formula & symmetry & case & functional & result & measured \\
\hline
AgAl$_3$CoPt & I4/mmm, no. 139 & - & PBEsol+SOC & calculated bandgap energy 0.00 eV & - \\
Cu2HgSnSSe3 & Cm & - & DFT-PBEsol & cell volume per atom 23.3 A^3/atom & - \\
TiGeO4 & I-4 & - & BEEF-vdW & calculated bandgap energy 4.31 eV & - \\
KYZnCl6 & P312 & - & BEEF-vdW & elastic modulus C$_{33}$ 20.18 GPa; elastic modulus C$_{44}$ 8.01 GPa; Voigt-Reuss-Hill Poisson ratio ν$_{VRH}$ 0.329; polycrystalline longitudinal elastic wave velocity v$_l$ 3.452 km s⁻¹; transverse elastic wave velocity in the polycrystal 1.741 km s⁻¹; Debye temperature Θ$_D$ from the average sound velocity 187.0 K & - \\
Al$_3$Nb$_2$Ni & P6$_3$/mmc, no. 194 & +2.4% biaxial strain parallel to (10$\bar{1}$0) & WC & calculated bandgap energy 0.00 eV & - \\
Ag$_{2}$ScNaCl$_{6}$ & R3 & - & SevenNet-l3i5 (machine-learned potential) & E$_{form}$ -1.42 eV atom⁻¹ & - \\
Ag2HgSiSeTe3 & Cm & Cm order with 67% unlike pairs & DFT-PBEsol & cell volume per atom 29.0 A^3/atom & - \\
Cs3NaAu2Sb2 & Pm & - & DSH & calculated E$_g$ (direct) 1.709 eV & - \\
As$_3$In$_7$P$_2$Sb$_2$ & Cm, no. 8 & - & GFN1-xTB (tight binding) & cell volume per atom 29.0 A^3/atom & - \\
CdSiO$_3$ (cadmium metasilicate) & R$\bar{3}$, no. 148 & - & WC & cell volume per atom 10.5 A^3/atom & CdSiO3 (P21/c): volume 12.62 Å³/atom (293 K, diffraction) \\
Te (tellurium) & Pm$\bar{3}$m, no. 221 & under 6 GPa & DFT-r2SCAN & cell volume per atom 29.6 A^3/atom & Te (P3221) at ambient pressure: volume 33.77 Å³/atom (diffraction) \\
CsKPRb & P6$_3$mc, no. 186 & - & DFT-HSE06 & E$_{form}$ -0.14 eV atom⁻¹ & - \\
AgAuIn$_4$ & Pmma, no. 51 & - & HISS & average DOS within approximately ±0.4 eV of the Fermi level 0.280 states/eV per atom & - \\
Ag2Mo2O7 & P-1 & -1% biaxial strain in the (100) plane & DFT-PBEsol & cell volume per atom 13.2 A^3/atom & unstrained Ag2Mo2O7 (P-1): volume 13.37 Å³/atom (diffraction) \\
ScF$_3$ (scandium trifluoride) & P6$_3$/mmc, no. 194 & using the YF$_3$ cell parameters & BEEF-vdW & calculated bandgap energy 3.81 eV & - \\
MnNbSb & P4/nmm, no. 129 & - & r²SCAN+rVV10 & average DOS within approximately ±0.2 eV of the Fermi level 0.721 states/eV per atom & - \\